Computed values

In3AlP4 (Cm), -2.4% [001] uniaxial strain by PBE+D3 → theoretical Eg 1.07 eV; vs measured: In3AlP4 (alloy, P63mc): band gap = 2.05 eV (nanostructure, 300 K, cathodoluminescence)
Cd3PBi (Cmme), 0.5 GPa by PBE (remark: doubtful) → DOS near EF (about ±0.2 eV) 0.320 states/eV per atom
PtSTe (F-43m) by PET-MAD-S 1.6 (machine-learned potential) → average volume per atom 25.0 A^3/atom
HfZr3O8 (I-42m) by PBEsol → min. optical phonon freq. at Γ (imag. as negative) 83.88 cm⁻¹
Co3Si2 (P-6m2) by WC → net magnetization 0.28 Bohr magnetons per atom
L12 ScAl3 by PBEsol → ρ 3.105 g cm⁻³, average nearest-neighbor distance 2.877 angstrom, a 4.068 angstrom, average of the 12 shortest interatomic distances from the Al site 2.877 angstrom; vs measured: density = 3.032 g/cm³ (X-ray density), a = 4.1 Å (Cu3Au type)
PbPdO2 (Imma), uniaxial strain ∥ [001]: +1.5%, transverse dimensions constant by PBE → average nearest-neighbor distance 2.146 angstrom, shortest O nearest-neighbour distance 2.067 angstrom, maximum first-shell bond length around oxygen 2.067 angstrom
GeS, two-dimensional structure, both in-plane lattice constants changed by +2.4% by PBE (remark: doubtful: it relaxed to a cell whose proportions differ from the given one's by over 8%) → directionally averaged hole effective mass (harmonic mean) 0.860 m0, strain energy Es 5.317 meV atom⁻¹, average in-plane stress σ2D (+ tensile, − compressive) 0.987 N/m
Ti3VSi4 (Pm) by PET-OMAD-S (machine-learned potential) → min. optical phonon freq. at Γ (imag. as negative) 174.7 cm⁻¹
Pb6S3Se2Te (P4/mmm), 0.5 GPa by PBEsol → volume strain εV -0.904 %
W3VS7Se (P3m1), (0001) plane strained biaxially by +2.4% by PBE+D3(BJ) → DOS near EF (about ±0.4 eV) 0.172 states/eV per atom, spin polarisation in the vicinity of the Fermi level -27.51 %, largest on-site spin moment 0.705 μ_B, strain energy Es 16.34 meV atom⁻¹, ⟨σ∥⟩ (tension positive) 6.140 GPa
RbMnH3 (Pm-3m) by SevenNet-0 (machine-learned potential) → average volume per atom 12.7 A^3/atom
Ba2SrTi3O9 (Pm) by B3LYP → theoretical direct band gap 4.218 eV
InAlPSb (R3m), (0001) plane strained biaxially by +1.2% by PBEsol → average volume per atom 27.5 A^3/atom
TiV3O8 (Cm), -1.2% biaxial strain in the (001) plane by r2SCAN → average volume per atom 11.3 A^3/atom
Sn3Ge3N8 (R3) by PET-OMat-S (machine-learned potential) (remark: without LO-TO splitting) → highest-frequency Γ mode without LO–TO splitting 780 cm⁻¹